Computed values

Ga5AlP3N3 (P3m1, No. 156) | LDA (remark: doubtful: it includes the strain energy of another functional's geometry) | formation energy -0.37 eV per atom
HfPdCuSn (F-43m) | HSE12s | lowest optical phonon at the zone centre (negative if imaginary) 115.0 cm⁻¹
MgRhCuGa (F-43m) | r2SCAN+SOC | theoretical band gap 0.00 eV
ZrInSe (P4/nmm, No. 129) | r2SCAN+rVV10 | volume 21.7 Å³ per atom
Hf4ZrRh (P4/mmm, No. 123) | r²SCAN | resistivity times mean free path, ρλ (along c) 24.49 10⁻¹⁶ Ω m²
ZrCuSn (P63mc) | PBEsol | resistivity times mean free path, ρλ (in the basal plane) 55.76 10⁻¹⁶ Ω m² | resistivity times mean free path, ρλ (along c) 11.22 10⁻¹⁶ Ω m² | Poisson's ratio (Hill average) 0.256 | longitudinal speed of sound in a polycrystal 5.046 km/s | transverse speed of sound in a polycrystal 2.888 km/s | elastic Debye temperature 362.7 K
SrYSi (P4/nmm, No. 129), fixed SrYGa cell | HISS+SOC | density of states within about 0.2 eV of the Fermi level 0.663 states/eV per atom
CdMg3S3Se (Pmm2, No. 25) | r2SCAN+D3(BJ) | static dielectric constant 6.9
PbSi8C (R3m) | PBEsol | volume 19.5 Å³ per atom
AlB2-type scandium diboride, uniaxial strain ∥ [0001]: +1.5% | LDA | volume 9.7 Å³ per atom [observed: unstrained ScB2 (P6/mmm): volume = 10.08 Å³/atom (diffraction)]
dysprosium aluminate (R-3c, No. 167) | PBEsol | formation energy -3.35 eV per atom [observed: DyAlO3 (perovskite, Pnma): formation enthalpy = -1794.6 kJ/mol (298 K)]
MnGaGe (P4/nmm, No. 129) | BEEF-vdW | net magnetic moment 0.74 μB per atom [observed: saturation moment per atom = 0.553 μB (Cu2Sb type)]
YScCuNi (F-43m, No. 216) | PBEsol | elastic Debye temperature 288.6 K
PdAu2Zn2 (R-3m, No. 166) | PBEsol | volume 15.1 Å³ per atom
MnCuN (P4/nmm, No. 129), at p = 12 GPa | CHGNet 0.3.0 (machine-learned potential) | lowest optical phonon at the zone centre (negative if imaginary) -67.73 cm⁻¹
scandium vanadate (Cmcm, No. 63) | PBEsol | mean electron effective mass 1.06 electron masses